La2Zn2AsSbO2 in P4mm was studied in PBEsol (remark: without LO-TO splitting), where its highest zone-center phonon frequency equals 406 cm⁻¹.
Within PBEsol, calcium metastannate in Imma (remark: without LO-TO splitting) is found to have a highest zone-center phonon frequency of 719 cm⁻¹.
Within PBEsol, BeCdZn2Te4 in P-4m2 (remark: without LO-TO splitting) is found to have a highest zone-center phonon frequency of 448 cm⁻¹.
gamma-Ge3N4 in Fd-3m (-1% uniaxial strain along [001]) was studied in r2SCAN (remark: without LO-TO splitting), where its highest zone-center phonon frequency equals 859 cm⁻¹. In the lab, unstrained Ge3N4 (Fd-3m) shows a highest zone-centre phonon of 856 cm⁻¹ (powder, Raman spectroscopy).
Ru2CoAl3 in Cmmm was studied in HSE06 (remark: without LO-TO splitting), where its highest zone-center phonon frequency equals 400 cm⁻¹.
Within optPBE-vdW, Hf3AgGa2 in P4/mmm (remark: without LO-TO splitting) is found to have a highest zone-center phonon frequency of 195 cm⁻¹.
Within r2SCAN, TiV2Ru in F-43m (at 9 GPa) (remark: without LO-TO splitting) is found to have a highest zone-center phonon frequency of 303 cm⁻¹.
Ni3In2Ge in P6/mmm was studied in PBEsol (remark: without LO-TO splitting), where its highest zone-center phonon frequency equals 308 cm⁻¹.